With HISS, we obtain for the (11-20) SrYPt2P2 surface in P-3m1, #164 (6.1 Å slab) a work function φ of 4.2 eV.
Calculations on Zr2TaSi2 in P4/mbm, #127 with TM (remark: doubtful: it includes the strain energy of another functional's geometry) yield a formation energy from the elements of -1.0 eV per atom.
Calculations on the neutral copper vacancy in Sc4Rh3Cu in P4/mmm, #123 (32-site supercell) with DFT (r2SCAN) yield an average nearest-neighbor outward relaxation at the defect site of -0.014 Å and a largest atomic shift in the host crystal of 0.051 Å.
With vdW-DF-cx, we obtain for L12 TiRh3 a N(E) within ~0.4 eV of EF of 0.895 states/eV per atom.
Calculations on indium on the aluminum site in BaCaCuAl in R3m, #160 (1-in-7 replacement) with DFT (PBEsol) yield a N(E) within ~0.4 eV of EF of 0.915 states/eV per atom.
Calculations on the (110) Heusler ZrNi2Ga surface in Fm-3m, #225 (4.3 Å slab) with hybrid DFT (HSE06) (remark: doubtful: it includes the strain energy of another functional's geometry) yield a surface formation energy of 1.7 J/m².
Calculations on germanium on the arsenic site in In6P3As2Sb in P1, #1 (1-in-6 replacement) with hybrid DFT (HSE06) yield a substitution energy E_sub of 1.7 eV.
As measured, undoped AgAlO2 (Pna21) has a band gap of 2.95 eV (powder). With hybrid DFT (HSE06), we obtain for Se substituting for Ag in AgAlO2 in P63/mmc (1 in 8) a calculated maximum gap around the Fermi energy of 1.616 eV and a calculated E_LUMO − E_HOMO of 0.000 eV.
With DFT (PBEsol), we obtain for a neutral selenium self-interstitial in Ac2MnO2Se2 in P-1, #2 (28-atom supercell, referenced to the pure elements) a ΔEf of 1.4 eV.
Calculations on the neutral selenium vacancy (site 1 of 3) in ordered GeSe0.75Te0.25 in Pm, #6 (32-site supercell) with hybrid DFT (HSE06) yield a calculated maximum gap around the Fermi energy of 0.661 eV and a calculated E_LUMO − E_HOMO of 0.661 eV.
Calculations on the (110) Rh3Co7 surface in Amm2, #38 (7.8 Å slab) with DFT (r2SCAN) yield an average nearest-neighbor distance of 2.409 Å, an extent of the slab's atomic coordinates along the surface normal of 7.330 Å and a separation of the closest pair of atoms of 2.297 Å.
With r2SCAN+D4, we obtain for Ga9Al6P3As10Te2 in P1 (close pair) (remark: doubtful: a label or description may not fit the structure that was computed) a binding energy Eb of the defect pair (negative for attraction) of 0.112 eV.
Calculations on Sr4PtPd5P6 in Immm, #71 with TM yield a N(E) within ~0.4 eV of EF of 0.369 states/eV per atom.
Calculations on Nb6Mn5Ru in Immm, #71 with HISS yield a N(E) within ~0.4 eV of EF of 0.260 states/eV per atom.
Calculations on the (110) surface of GaGe2Bi in I-42d (8.5 Å film) with DFT (PBEsol) yield a calculated VBM–CBM gap of 0.0 eV.
With rev-vdW-DF2, we obtain for Cd substituting for In (11-fold site) in CaPtIn5 in P4/mmm (1 in 20) (remark: doubtful: it includes the strain energy of another functional's geometry) a substitution energy E_sub of 0.1 eV.
With DFT (PBEsol), we obtain for the (110) surface of Zr3TiMo2N6 in C2/m (8.9 Å film) a N(E) within ~0.2 eV of EF of 0.394 states/eV per atom.
With hybrid DFT (HSE06), we obtain for Fe5Co in P2/m a net spin moment of 2.7 μ_B/atom.
Calculations on Ni7Ge in P-6m2, #187 with DFT (r2SCAN) yield a N(E) within ~0.4 eV of EF of 1.095 states/eV per atom, a degree of spin polarisation around EF of -62.83 % and a largest local magnetic moment (spin contribution) of 0.779 μ_B.
With DFT (PBEsol), we obtain for the (001) ScPdIn2 surface in Cmcm, #63 (7.3 Å slab) a surface formation energy of 1.4 J/m².
With vdW-DF-C09, we obtain for BaScAgS2Se in Cmcm, #63 a directional harmonic mean hole mass ⟨1/mh*⟩⁻¹ of 0.524 m₀.
With SevenNet-l3i5 (machine-learned potential), we obtain for Mn substituting for Cr in LaCr2Si2C in P4/mmm (1 in 8) a substitution energy E_sub of -0.2 eV.
With hybrid DFT (HSE06), we obtain for iridium on the silicon site in α-cristobalite silicon dioxide (1-in-8 replacement) (remark: doubtful) a largest local magnetic moment (spin contribution) of 1.505 μ_B.
Calculations on the (11-20) surface of BaVAsO6 in P312 (7.5 Å film) with PBEsol+DMFT yield a maximum PM-phase persistent d-shell moment of 0.030 μ_B and a maximum short-time (τ = 0) d-shell moment of 1.458 μ_B.
With DFT (r2SCAN), we obtain for Zn substituting for Ni in Ir7Ni in Fm-3m (1 in 4) (remark: doubtful) a substitution energy E_sub of -0.4 eV.
Calculations on silicon on the cadmium site in Cu2CdSnTe4 in I-42m, #121 (1-in-4 replacement) with r2SCAN+D3(BJ) (remark: doubtful) yield a substitution energy E_sub of 2.1 eV.
With rVV10+SOC, we obtain for a (0001) film of CoCu4 (about 10 Å thick ({111} on the underlying cubic axes), with Ru for the outermost Cu) a calculated VBM–CBM gap of 0.0 eV.
Calculations on the (100) Ti2Co3Al surface in Cmmm, #65 (8.2 Å slab) with r2SCAN+rVV10 (remark: doubtful) yield a work function φ of 4.6 eV.
Calculations on bismuth on the tin site in Sr2ZrSnO6 in P21/c, #14 (1-in-4 replacement) with WC yield a calculated maximum gap around the Fermi energy of 1.835 eV and a calculated E_LUMO − E_HOMO of 0.000 eV.
With AM05, we obtain for N substituting for O (next to 2 Fe and 2 Ti) in FeTi2O5 in P-1 (1 in 20) a calculated maximum gap around the Fermi energy of 0.306 eV and a calculated E_LUMO − E_HOMO of 0.000 eV.
Calculations on the (10-10) Y3PtIn5 surface in P-62m, #189 (19.2 Å slab) with hybrid DFT (HSE06) yield a work function φ of 3.7 eV.
With hybrid DFT (HSE06), we obtain for the (100) SrAg2GeSi surface in I4mm, #107 (6.6 Å slab) a work function φ of 3.8 eV.